Simulation summary

Co6TiTa [P4/mmm, No. 123] by DFT-LDA (remark: doubtful) => net spin moment 0.00 μB/atom
Zn3PtSe3Te [P4/mmm, No. 123] by PET-OMat-S (machine-learned potential) => volume 20.1 Å^3/atom
Ga3W2 [P4/m, No. 83] by r2SCAN meta-GGA => volume 15.2 Å^3/atom
beta-PbF2, (111) plane strained biaxially by -3% by DFT-LDA => energy relative to the unstrained structure 10.07 meV atom⁻¹, ⟨σ_∥⟩ (tension positive) -3.371 GPa
CuAlCl4 [P-42c], +3% shear strain between [001] and [110] by DFT (PBEsol) => lowest optical phonon frequency at Γ (imaginary shown as negative) 52.39 1/cm, orientationally averaged electronic relative permittivity ε_r,∞ 3.171, n_∞ (orientational average) 1.781
Ta2AuLi [Pmmm] by DFT (PBE) => N(E) within ~0.2 eV of E_F 0.915 states/eV per atom, Fermi velocity averaged over the Fermi surface 3.950 10⁵ m/s
AlIn2PSb2 [Cm, No. 8], (001) plane strained biaxially by +1.6%, remaining dimensions unchanged by PET-OMAD-S (machine-learned potential) => energy relative to the unstrained structure 5.208 meV atom⁻¹, ⟨σ_∥⟩ (tension positive) 1.734 GPa
ScGaMgO4 [R3m], +3% biaxial strain in the (10-10) plane by DFT (PBE) => c-axis length 26.09 angstrom, theoretical density 4.020 g/cm^3, average distance from each atom to its closest neighbor 2.002 angstrom, shortest O–neighbor distance in the first coordination shell 1.918 angstrom, maximum first-shell O–neighbour separation r_max 2.213 angstrom, (10-10) out-of-plane strain -2.698 %
ordered Hf0.5Zr0.5W0.5Mo1.5 [R3m, No. 160] by PET-OMat-S (machine-learned potential) => B_0 194 GPa
hexagonal ZnTe [P63mc, No. 186], (0001) plane strained biaxially by +0.5% by DFT (PBE) (remark: without LO-TO splitting) => ω_max(Γ) 168 1/cm; vs expt.: unstrained ZnTe (zinc blende, F-43m): highest zone-centre phonon 177 cm⁻¹ (single crystal, 300 K, off-resonance Raman)
rock-salt NaF, under uniaxial strain of -1% in the [110] direction by MACE-MPA-0 (machine-learned potential) => volume 13.2 Å^3/atom; vs expt.: unstrained NaF (Fm-3m): volume 12.49 Å³/atom (341 K, diffraction)
CuGeO2 [Cmc21], -3% biaxial strain in the (001) plane by DFT (PBE) => unit-cell parameter a 3.841 angstrom, lattice constant b 5.216 angstrom, c-axis length 9.387 angstrom, theoretical density 5.940 g/cm^3, average distance from each atom to its closest neighbor 1.933 angstrom, shortest Cu–neighbor distance in the first coordination shell 1.962 angstrom
Mn3Ba2As2O2 [I-4m2, No. 119] by revPBE (remark: doubtful) => spin polarization near the Fermi level -49.68 %
B2 TiPt [Pm-3m] by r2SCAN meta-GGA => N(E) within ~0.2 eV of E_F 1.345 states/eV per atom, Fermi velocity averaged over the Fermi surface 3.997 10⁵ m/s
TiO2 [P3221, No. 154], (11-20) plane strained biaxially by -2.4% by PET-OMAD-S (machine-learned potential) => energy relative to the unstrained structure 3.582 meV atom⁻¹, ⟨σ_∥⟩ (tension positive) -0.828 GPa
GeInSbTe4, 2D slab, with the lattice vectors of GeBiSbTe4 by HSE06 hybrid DFT (remark: doubtful: the step to a band edge, which was taken from another method's bands, may not hold here) => work function φ 4.38 eV
ZnLa4CaSe8 [I-4, No. 82] by DFT (PBE) (remark: doubtful) => harmonic average of the effective mass of holes over crystal directions 0.402 mₑ
SnTiCaSrO6 [P4mm, No. 99] by DFT (PBEsol) => lowest optical phonon frequency at Γ (imaginary shown as negative) -103.4 1/cm, orientationally averaged electronic relative permittivity ε_r,∞ 4.959
VWCN [Pmm2] by DFT (PBE) => N(E) within ~0.2 eV of E_F 0.133 states/eV per atom
Fe2CoSr3O6 [P4/mmm, No. 123] by SevenNet-l3i5 (machine-learned potential) => lowest optical phonon frequency at Γ (imaginary shown as negative) 74.43 1/cm
Nb3TiO8 [Immm, No. 71] by r2SCAN meta-GGA => enthalpy of formation -2.95 eV atom⁻¹
Pb3SnTi2O9 [P4mm], -1.5% biaxial strain in the (001) plane, other dimensions held by r2SCAN meta-GGA => computed minimum direct band gap 2.486 eV
Ti4CN3 [C2/m], +1.6% uniaxial strain along [100] by DFT (PBEsol) => maximum first-shell C–neighbour separation r_max 2.114 angstrom, mean lateral strain ε_lat -0.357 %
PtLi2H4 [I4/mmm, No. 139] by r2SCAN meta-GGA => CBM effective mass 0.36 mₑ
CuAu-ordered Ga2AsSb [P-4m2] by PET-OMAD-S+D3(BJ) (machine-learned potential) => B_0 62 GPa
ZnSiBi2 [R3m, No. 160] by DFT (PBE) => enthalpy of formation 0.25 eV atom⁻¹
ordered Ta0.5Nb0.5C [P-6m2, No. 187], (0001) plane strained biaxially by +1.6%, remaining dimensions unchanged by revPBE => N(E) within ~0.2 eV of E_F 0.453 states/eV per atom, Fermi velocity averaged over the Fermi surface 6.031 10⁵ m/s, energy relative to the unstrained structure 11.32 meV atom⁻¹, ⟨σ_∥⟩ (tension positive) 8.305 GPa
SnPbP2 [P3m1, No. 156] by PBE+D3(BJ) (remark: without LO-TO splitting) => ω_max(Γ) 362 1/cm
Ga2In2N3Sb [P1, No. 1] by SevenNet-l3i5 (machine-learned potential) => lowest optical phonon frequency at Γ (imaginary shown as negative) 37.72 1/cm
SiO2 [Ima2, No. 46], (100) plane strained biaxially by +2.25%, remaining dimensions unchanged by HSE06@PBE => computed minimum direct band gap 7.380 eV; vs expt.: unstrained SiO2 (P42/mnm): optical gap 8.75 eV (single crystal, 290 K, optical absorption threshold)
Ni7Al2Sn2 [P-6m2] by DFT (PBE) => N(E) within ~0.4 eV of E_F 0.597 states/eV per atom
FeB-type HfSi, under uniaxial strain of +2% in the [100] direction by r2SCAN meta-GGA => volume 17.0 Å^3/atom; vs expt.: unstrained HfSi (Pnma): volume 16.97 Å³/atom (diffraction)